Computed values

[MACE-MPA-0+D3(BJ) (machine-learned potential)] 2H-tungsten diselenide, -2.4% uniaxial strain along [0001]: atomic volume = 20.2 Å^3/atom [observed: unstrained WSe2 (P63/mmc): volume = 20.26 Å³/atom (diffraction)]
[LDA] Bi2MnTe4, 2D sheet: calculated energy gap = 0.37 eV
[PBE] MnSn2 (manganese distannide) (No. 140), -2.25% biaxial strain in the (100) plane: electronic DOS in a window of about ±0.2 eV centered on the Fermi energy = 0.541 states/eV per atom, degree of spin polarisation around EF = -33.54 %, maximum spin magnetic moment on a single atom = 2.039 μ_B [observed: unstrained MnSn2 (I4/mcm): ordered moment = 2.33 μB (for Mn, neutron diffraction)]
[PBE] Ni15Fe8C6 (No. 225): unit-cell edge length a = 10.36 Å
[PBE] ordered In0.625Al0.375N (No. 156), +1.6% biaxial strain in the (0001) plane: atomic volume = 14.2 Å^3/atom
[PBEsol] PdPtFe2 (No. 65), on the lattice of Fe2PtNi: electronic DOS in a window of about ±0.2 eV centered on the Fermi energy = 0.611 states/eV per atom, mean Fermi velocity ⟨vF⟩ = 4.470 10⁵ m/s, degree of spin polarisation around EF = -28.96 %, maximum spin magnetic moment on a single atom = 2.725 μ_B, Drude plasma energy ħω_p averaged over directions = 6.314 eV, ⟨ρλ⟩ (orientational average) = 7.986 10⁻¹⁶ Ω m²
[CHGNet 0.3.0 (machine-learned potential)] TiTaN2 (No. 123), +0.8% biaxial strain in the (001) plane: atomic volume = 10.3 Å^3/atom
[PBE] In2Cd3GeO8 (No. 8), -3% uniaxial strain along [100], other dimensions held: mh* (harmonic average over directions) = 3.569 mₑ
[PW91] CuSO4 (copper sulfate) (No. 31) (remark: doubtful: it includes the strain energy of another functional's geometry): E_f = -1.05 eV per atom [observed: CuSO4 (orthorhombic, Pnma): formation enthalpy = -771.4 kJ/mol]
[PBEsol] RuAl (ruthenium aluminide) (No. 123), on the lattice of RuNi: lowest optical phonon frequency at Γ (imaginary shown as negative) = 281.6 cm⁻¹
[LDA] Sn2AlAgNa4 (No. 12), +2% uniaxial strain along [001] (remark: doubtful): electronic DOS in a window of about ±0.2 eV centered on the Fermi energy = 0.154 states/eV per atom
[PBEsol] Ba2AlTaO6 (P4/mmm): c33 = 248.2 GPa, c44 = 124.0 GPa, ν_VRH = 0.228, longitudinal acoustic velocity (polycrystalline average) = 6.564 km/s, S-wave velocity of the polycrystalline material = 3.896 km/s, elastic Debye temperature θD = 550.5 K
[PBEsol] Pd2GeSi (P4/mmm): E_f = -0.36 eV per atom
[PBE] AlGaNP (No. 25), +1% biaxial strain in the (001) plane: unit-cell edge length a = 3.545 Å, b-axis length = 3.609 Å, c-axis length = 4.895 Å, volumetric mass density = 3.757 g/cc, mean NN distance = 2.091 Å, shortest P nearest-neighbour distance = 2.296 Å
[PBE] ordered Hf0.75Zr0.25N (No. 12): unit-cell edge length a = 10.68 Å, b-axis length = 3.213 Å, c-axis length = 5.579 Å, volumetric mass density = 12.03 g/cc, mean NN distance = 2.259 Å, cell angle beta (conventional cell) = 100.1 deg
[LDA] CoRu5 (No. 187), on the lattice of Ru5Ir: magnetization M = 0.18 μ_B/atom
[PBE] Ru2NbTi (No. 123), on the lattice of TiMoRu2: calculated energy gap = 0.00 eV
[PET-OMAD-S+D3(BJ) (machine-learned potential)] BrF3 (bromine trifluoride) (No. 36): atomic volume = 16.5 Å^3/atom [observed: volume = 16.07 Å³/atom (diffraction)]
[PBEsol] hexagonal yttrium orthoaluminate, -2.4% uniaxial strain along [1-100]: mh* (harmonic average over directions) = 1.174 mₑ, total energy per atom referenced to zero strain = 3.890 meV/atom, uniaxial stress σ (positive in tension) = -4.320 GPa
[Stillinger-Weber (force field)] hexagonal zinc telluride (No. 186), at 4 GPa: atomic volume = 26.6 Å^3/atom [observed: ZnTe (P63mc) at ambient pressure: volume = 27.59 Å³/atom (diffraction)]
[PBEsol] Ta3Ge4Si2 (No. 21), +2% uniaxial strain along [001]: atomic volume = 15.5 Å^3/atom
[PBEsol] NiPdPtFe (No. 160), -1% biaxial strain in the (10-10) plane: calculated energy gap = 0.00 eV
[PBEsol] Al3Rh (No. 221): unit-cell edge length a = 3.852 Å, volumetric mass density = 5.343 g/cc, mean NN distance = 2.724 Å, shortest Rh nearest-neighbour distance = 2.724 Å, distance from Rh to its farthest first-shell neighbor = 2.724 Å
[PBEsol+D3(BJ)] Cu2O (Pn-3m), +2.4% biaxial strain in the (001) plane, other dimensions held: calculated direct band gap = 0.413 eV [observed: unstrained Cu2O (cuprite, Pn-3m): band gap = 2.2 eV]